crystal, space group, system, theory, remark, result, experimental value
hcp Cd, -, -, LDA, -, lattice constant a 2.919 Å; unit-cell parameter c 5.407 Å, "a = 2.979, c = 5.617 Å (hcp, 298 K)"
cubic NNd, "Fm-3m, No. 225", with r2SCAN cell and atomic positions, DD-r2SCANH, 4f levels left out, calculated band-gap energy 0.36 eV, -
wurtzite ZnO, P63mc, -, LDA, -, ΔEf -1.68 eV per atom, "formation enthalpy -348.3 kJ/mol (zincite, 298 K)"
trigonal Se, P3221, -, r2SCAN+D3, -, mean atomic volume 27.1 A^3/atom, volume 27.10 Å³/atom (diffraction)
cubic Ni2Sc, "Fd-3m, No. 227", -, vdW-DF2, -, ΔEf -0.55 eV per atom, "formation enthalpy -129 kJ/mol (give or take 0.024, by direct synthesis calorimetry)"
LuNiC2, Amm2, -, r²SCAN, -, lattice constant a 3.462 Å; cell parameter along the b axis 4.456 Å; unit-cell parameter c 5.921 Å, "a = 3.451, b = 4.479, c = 5.986 Å (single crystal, 298 K, single-crystal XRD, on the paper's own axes)"
tetragonal Ru2Si2U, "I4/mmm, No. 139", -, r2SCANh, -, U spin moment 2.40 μB, "ordered moment 0.03 μB (for U, low temperature ordered moment)"
rock-salt AgCl, "Fm-3m, No. 225", with r2SCAN cell and atomic positions, diffusion Monte Carlo, -, cohesion energy 2.64 eV per atom, cohesive energy 533.3 kJ/mol (enthalpy of atomisation at 298.15 K)
orthorhombic AsCuPbS3, "Pmn2_1, No. 31", with r2SCAN cell and atomic positions, "r2SCAN with independent particles and HSE06's gap, where absorption reaches 1 per μm", -, "calculated Eg,opt 2.21 eV", band gap 1.33 eV (295 K)
L12 Cu3Au, Pm-3m, -, RPBE, -, longitudinal velocity of sound 3.94 km/s; S-wave velocity VS 1.88 km/s; T_Debye 259 K, "Debye temperature 285 K (calorimetric, low-temperature limit)"
tetragonal MnPt, "P4/mmm, No. 123", -, SCAN, -, Mn spin moment 3.98 μB, "ordered moment 4.3 μB (for Mn, atomically ordered)"
CaFe4Sb12, Im-3, -, revPBE, -, longitudinal velocity of sound 4.42 km/s; S-wave velocity VS 2.56 km/s; T_Debye 293 K, -